DFT results

crystal; symmetry; case; experiment; functional; result
Fe2Co2PtNi; P4mm, No. 99; ε_biax = +2.4% in the (001) plane; -; PBE; "lattice constant a 2.937 Å; lattice constant c 8.542 Å; density 10.89 g/cm³; mean distance to the nearest neighbour 2.472 Å; shortest distance from Ni to its first shell of neighbours 2.412 Å; longest distance from Ni to its first shell of neighbours 2.937 Å"
wurtzite indium(III) arsenide; P6_3mc, No. 186; -; "a = 4.274 Å (wurtzite); InAs (F-43m): density 5.68 g/cm³ (300 K)"; PBE; "lattice constant a 4.369 Å; lattice constant c 7.175 Å; density 5.313 g/cm³; mean distance to the nearest neighbour 2.678 Å; shortest distance from In to its first shell of neighbours 2.678 Å; longest distance from In to its first shell of neighbours 2.687 Å"
ferrosoferric oxide; Fd-3m, No. 227; P = 8 GPa; "Fe3O4 (Fd-3m) at ambient pressure: density 5.2 g/cm³ (293 K); Fe3O4 (inverse spinel, Fd-3m) at ambient pressure: a = 8.394 Å"; PBEsol; "lattice constant a 8.157 Å; density 5.667 g/cm³; mean distance to the nearest neighbour 1.879 Å"
Ga3P2As; Imm2, No. 44; -; -; PBE; "lattice constant a 3.948 Å; lattice constant b 11.84 Å; lattice constant c 5.582 Å; density 4.403 g/cm³; mean distance to the nearest neighbour 2.398 Å; shortest distance from P to its first shell of neighbours 2.385 Å"
Zr2N2O; P2_1/m, No. 11; ε_biax = -1.5% in the (001) plane; -; PBE; "lattice constant a 4.257 Å; lattice constant b 3.425 Å; lattice constant c 8.847 Å; density 5.915 g/cm³; mean distance to the nearest neighbour 2.076 Å; shortest distance from Zr to its first shell of neighbours 2.007 Å"
Ta3SbO10; Pm, No. 6; uniaxial [010] strain of +2.25%; -; PBE; "lattice constant a 3.873 Å; lattice constant b 3.964 Å; lattice constant c 13.15 Å; density 6.784 g/cm³; mean distance to the nearest neighbour 1.958 Å; shortest distance from Sb to its first shell of neighbours 1.947 Å"
VW2NbS8; Pmm2; -1.5% biaxial strain in the (010) plane; -; PBE+D3(BJ); "lattice constant a 3.140 Å; lattice constant b 11.92 Å; lattice constant c 5.448 Å; density 6.252 g/cm³; mean distance to the nearest neighbour 2.381 Å; shortest distance from V to its first shell of neighbours 2.341 Å"
LiAgCuTe2; C2/m, No. 12; -; -; PBEsol; "lattice constant a 8.129 Å; lattice constant b 7.175 Å; lattice constant c 5.345 Å; density 5.693 g/cm³; mean distance to the nearest neighbour 2.695 Å; β of the conventional cell 125.8 °"
Hf2ZrVS8; P-3m1; -; -; PBE+D3(BJ); "lattice constant a 3.536 Å; lattice constant c 22.61 Å; density 5.126 g/cm³; mean distance to the nearest neighbour 2.503 Å"
BaPb; Cmcm, No. 63; -; a = 5.29, b = 12.6, c = 4.78 Å (on the paper's own axes); PBEsol; "lattice constant a 5.308 Å; lattice constant b 12.67 Å; lattice constant c 4.793 Å; density 7.099 g/cm³; mean distance to the nearest neighbour 3.376 Å; shortest distance from Pb to its first shell of neighbours 3.106 Å"
PbSb2O6-type strontium metaantimonate; P-31m, No. 162; ε_biax = -1.2% in the (0001) plane; unstrained SrSb2O6 (P-31m): a = 5.272, c = 5.366 Å; PBE; "lattice constant a 5.289 Å; lattice constant c 5.525 Å; density 5.299 g/cm³; mean distance to the nearest neighbour 2.075 Å; shortest distance from Sb to its first shell of neighbours 2.013 Å; longest distance from Sb to its first shell of neighbours 2.013 Å"
HfTaS2Se2; Pm; -1.5% biaxial strain in the (100) plane; -; PBE+D3(BJ); "lattice constant a 5.962 Å; lattice constant b 3.448 Å; lattice constant c 5.998 Å; density 7.831 g/cm³; mean distance to the nearest neighbour 2.517 Å; shortest distance from Se to its first shell of neighbours 2.587 Å"
PbBi2Te4; I-4m2; -; PbBi2Te4 (trigonal, R-3m): density 7.92 g/cm³; PBE; "lattice constant a 6.387 Å; lattice constant c 12.77 Å; density 7.238 g/cm³; mean distance to the nearest neighbour 3.153 Å; shortest distance from Te to its first shell of neighbours 3.121 Å; longest distance from Te to its first shell of neighbours 3.265 Å"
strontia; P6_3/mmc, No. 194; initial structure: P63/mmc; SrO (rock salt, Fm-3m): density 4.99 g/cm³ (300 K, X-ray density); PBEsol; "lattice constant a 3.522 Å; lattice constant c 6.157 Å; density 5.204 g/cm³; mean distance to the nearest neighbour 2.550 Å; shortest distance from Sr to another atom 2.550 Å"
spinel CdCr2O4; Fd-3m; no spin; "CdCr2O4 (cubic, Fd-3m): density 5.79 g/cm³ (290 K); CdCr2O4 (spinel, Fd-3m): a = 8.584 Å"; r2SCAN; "lattice constant a 8.522 Å; density 6.018 g/cm³; mean distance to the nearest neighbour 2.004 Å"
Hf3P2S3; P-62m; -4.5% biaxial strain in the (0001) plane; -; PBE; "lattice constant a 6.786 Å; lattice constant c 3.651 Å; density 7.909 g/cm³; mean distance to the nearest neighbour 2.486 Å; shortest distance from Hf to its first shell of neighbours 2.397 Å; longest distance from Hf to its first shell of neighbours 2.753 Å"
rutile ferrous fluoride; P4_2/mnm, No. 136; uniaxial [001] strain of +0.5%; unstrained FeF2 (rutile, P42/mnm): a = 4.69, c = 3.31 Å, density 4.28 g/cm³; PBE; "lattice constant a 4.715 Å; lattice constant c 3.366 Å; density 4.165 g/cm³; mean distance to the nearest neighbour 1.995 Å; shortest distance from Fe to its first shell of neighbours 1.995 Å; longest distance from Fe to its first shell of neighbours 2.151 Å"
Ta2VC3; Immm, No. 71; ε_biax = -1.2% in the (100) plane; -; PBEsol; "lattice constant a 3.106 Å; lattice constant b 4.313 Å; lattice constant c 9.121 Å; density 12.20 g/cm³; mean distance to the nearest neighbour 2.150 Å; shortest distance from C to its first shell of neighbours 2.144 Å"
ordered Sn1.5Ge1.5N4; R3, No. 146; ε_biax = -0.8% in the (0001) plane; -; PBEsol; "lattice constant a 9.976 Å; lattice constant c 6.271 Å; density 6.323 g/cm³; mean distance to the nearest neighbour 1.891 Å; shortest distance from Sn to its first shell of neighbours 1.984 Å; longest distance from Sn to its first shell of neighbours 2.042 Å"
WVS4; P-6m2, No. 187; uniaxial [1-100] strain of +0.5%; -; PBE+D3(BJ); "lattice constant a 3.157 Å; lattice constant c 11.84 Å; density 5.915 g/cm³; mean distance to the nearest neighbour 2.374 Å; shortest distance from S to its first shell of neighbours 2.343 Å; longest distance from S to its first shell of neighbours 2.408 Å"
honeycomb sodium iridate; -; uniaxial [100] strain of +0.75%; Na2IrO3 (monoclinic honeycomb, C2/m): a = 5.427, b = 9.395, c = 5.614 Å (single crystal, x-ray diffraction, on the paper's own axes); PBE; "lattice constant a 5.581 Å; lattice constant b 9.545 Å; lattice constant c 5.635 Å; density 6.722 g/cm³; mean distance to the nearest neighbour 2.142 Å; shortest distance from Ir to its first shell of neighbours 2.057 Å"
Fe8Co5Ni3; P2/m, No. 10; -; -; PBE; "lattice constant a 6.128 Å; lattice constant b 3.069 Å; lattice constant c 9.849 Å; density 8.293 g/cm³; mean distance to the nearest neighbour 2.457 Å; β of the conventional cell 97.33 °"
Ge4SSe2Te; Pm, No. 6; uniaxial [001] strain of +4.5%; -; rev-vdW-DF2; "lattice constant a 4.366 Å; lattice constant b 3.942 Å; lattice constant c 11.57 Å; density 5.074 g/cm³; mean distance to the nearest neighbour 2.562 Å; shortest distance from S to its first shell of neighbours 2.411 Å"
delafossite-type copper tantalum nitride; -; uniaxial [1-100] strain of -3%; unstrained CuTaN2 (R-3m): a = 3.136, c = 17.438 Å (293 K, diffraction); r2SCAN; "lattice constant a 3.077 Å; lattice constant c 17.54 Å; density 9.271 g/cm³; mean distance to the nearest neighbour 1.907 Å; shortest distance from Cu to its first shell of neighbours 1.851 Å; longest distance from Cu to its first shell of neighbours 1.851 Å"
orthorhombic tridymite (silicon dioxide); C222_1, No. 20; ε_biax = +1% in the (100) plane; "SiO2 (C2221): a = 5.034, b = 8.755, c = 8.212 Å (diffraction, on the paper's own axes); unstrained SiO2 (α-tridymite, C2221): density 2.26 g/cm³"; PBE; "lattice constant a 5.076 Å; lattice constant b 9.012 Å; lattice constant c 8.470 Å; density 2.060 g/cm³; mean distance to the nearest neighbour 1.622 Å; shortest distance from Si to its first shell of neighbours 1.618 Å"
TaNbO5; Pmc2_1, No. 26; -; -; r2SCAN; "lattice constant a 3.557 Å; lattice constant b 12.18 Å; lattice constant c 5.571 Å; density 4.868 g/cm³; mean distance to the nearest neighbour 1.855 Å; shortest distance from Ta to its first shell of neighbours 1.819 Å"
TlGaPAs; Pmm2; -1% uniaxial strain along [001]; -; PBEsol; "lattice constant a 4.095 Å; lattice constant b 4.137 Å; lattice constant c 5.825 Å; density 6.394 g/cm³; mean distance to the nearest neighbour 2.464 Å; shortest distance from Ga to its first shell of neighbours 2.404 Å"
In2TlScI6; Fm-3m; at 8 GPa; -; PBEsol; "lattice constant a 11.06 Å; density 6.093 g/cm³; mean distance to the nearest neighbour 2.933 Å; mean distance from the I site to its 2 nearest neighbours 2.764 Å"
PbZnTe2; Pmn2_1, No. 31; -; -; rev-vdW-DF2; "lattice constant a 4.373 Å; lattice constant b 4.838 Å; lattice constant c 12.70 Å; density 6.525 g/cm³; mean distance to the nearest neighbour 2.734 Å"
CoCuZn4Hg4; Cmm2; -2.4% uniaxial strain along [100]; -; PBE; "lattice constant a 5.868 Å; lattice constant b 8.392 Å; lattice constant c 16.69 Å; density 9.587 g/cm³; mean distance to the nearest neighbour 2.509 Å; shortest distance from Cu to its first shell of neighbours 2.442 Å"
gamma-phosphorus(V) nitride; -; uniaxial [001] strain of -3.6%; "P3N5 (Imm2): a = 2.617 Å (powder, synchrotron XRD, on the paper's own axes); unstrained P3N5 (γ, Imm2): density 3.65 g/cm³"; PBEsol; "lattice constant a 2.622 Å; lattice constant b 12.98 Å; lattice constant c 4.251 Å; density 3.742 g/cm³; mean distance to the nearest neighbour 1.662 Å; shortest distance from N to its first shell of neighbours 1.582 Å"
InGaSe2; P-6m2; -; -; PBE+D3(BJ); "lattice constant a 3.900 Å; lattice constant c 16.23 Å; density 5.319 g/cm³; mean distance to the nearest neighbour 2.557 Å"